Calculated properties

When MnFe$_4$Co$_4$Ni (P4mm, tetragonal) (+3% uniaxial strain along [110], other dimensions held) is calculated with GAM, the electronic DOS in a window of about ±0.2 eV centered on the Fermi energy is 1.026 states/eV per atom, the spin polarisation near the Fermi level is -67.52 % and the largest on-site spin moment is 3.185 μB.
We ran AM05 on YSi$_3$ (I4/mmm, tetragonal) (remark: doubtful: it includes the strain energy of another functional's geometry) and found that its formation energy from the elements is -0.48 eV per atom.
When tetragonal U$_3$Si is calculated with r2SCAN meta-GGA, the electronic DOS in a window of about ±0.2 eV centered on the Fermi energy is 1.847 states/eV per atom.
We ran DFT (PBEsol) on Ca$_2$LaInCu$_2$Se$_6$ (Pm, monoclinic) (remark: doubtful) and found that its hole conductivity effective mass (directional harmonic mean) is 0.995 mₑ.
When TaSi$_3$C$_2$Ge$_2$ (P$\bar{4}$m2, tetragonal) is calculated with DFT (PBEsol), the formation energy from the elements is 0.14 eV per atom.
We ran DFT (PBEsol) on Mn$_5$Pt$_4$Au (P4/mmm, tetragonal) (remark: not the ground state; without LO-TO splitting) and found that its highest Γ-point phonon frequency is 261 cm⁻¹.
When WSe$_2$ (P$\bar{6}$m2, hexagonal) is calculated with DFT-LDA, the hole conductivity effective mass (directional harmonic mean) is 0.985 mₑ. Measurements on WSe2 (monolayer, P63/mmc) find a hole mass of 0.45 m_e (monolayer, temperature dependence of Shubnikov-de Haas oscillation amplitude).
When C$_{12}$H$_4$I$_4$O$_2$S$_4$ (P$\bar{1}$, triclinic) (at 3 GPa) is calculated with rVV10, the average volume per atom is 14.8 A^3/atom. Measurements on C12H4I4O2S4 (P-1) at ambient pressure find a volume of 17.76 Å³/atom (300 K, diffraction).